Computed values

PBEsol run on tungsten molybdenum nitride (WMoN2) (space group #187), (11-20) face, 7.1 Å film finished: average nearest-neighbor distance = 2.102 angstrom, film thickness t from the outermost nuclear positions = 5.559 angstrom, min. internuclear distance = 2.052 angstrom
r2SCAN+D3(BJ) run on rhombohedral antimony telluride finished: calculated energy gap = 0.31 eV [experimental value: band gap = 0.3 eV (300 K)]
PBE+D3(BJ) run on 1T-tantalum disulfide (space group #164), nanosheet, 4 layers finished: WF = 5.09 eV [experimental value: TaS2 (P-3m1): work function = 5.2 eV]
PBE run on magnesium zinc telluride (MgZn2Te3) (space group #156), (11-20) face, 8.7 Å film finished: electron affinity = 3.30 eV
r²SCAN run on yttrium germanide (YGe3) (space group #63) finished: lattice parameter a = 4.024 angstrom, lattice parameter b = 21.10 angstrom, c = 3.897 angstrom, ρ_calc = 6.160 g/cc, average nearest-neighbor distance = 2.604 angstrom, min. internuclear distance = 2.469 angstrom
PBE run on hexagonal rhenium diboride finished: ΔE_f = -0.43 eV/atom
r²SCAN run on strontium fluoride (SrF2), (111) slab, about 10 Å thick, with Cl for the outermost F finished: electron affinity = 3.03 eV
PBEsol run on manganese niobium oxide (Mn2Nb2O7) (space group #12) (remark: not the ground state) finished: m_h* (harmonic average over directions) = 1.497 mₑ, shear modulus (VRH average) = 15.92 GPa, VRH Young's modulus = 45.46 GPa, highest phonon frequency at q = 0 for the cell used in the calculation = 860.5 cm^-1, maximum local spin moment = 3.916 μB, Poisson's ratio (Hill) = 0.428
rev-vdW-DF2 run on MgScSe2I (space group #119), (100) face, 8.5 Å film (remark: doubtful: it includes the strain energy of another functional's geometry) finished: surface energy γ = 0.34 J m⁻²
r²SCAN run on manganese zirconium oxide (MnZrO3) (space group #161), Ga_Mn, 1 in 8 finished: net magnetic moment of the simulation cell (spin only) = 4.002 μB, maximum local spin moment = 4.463 μB
r²SCAN run on Th-Rh-Al compound ThRhAl (space group #189) finished: lattice parameter a = 7.163 angstrom, c = 4.158 angstrom, ρ_calc = 9.759 g/cc, average nearest-neighbor distance = 2.801 angstrom, Al–neighbour distance averaged over the 6 closest atoms = 2.766 angstrom [experimental value: a = 7.183, c = 4.12 Å]
HSE06 run on SnGe4Si (space group P3m1) finished: calculated energy gap = 0.00 eV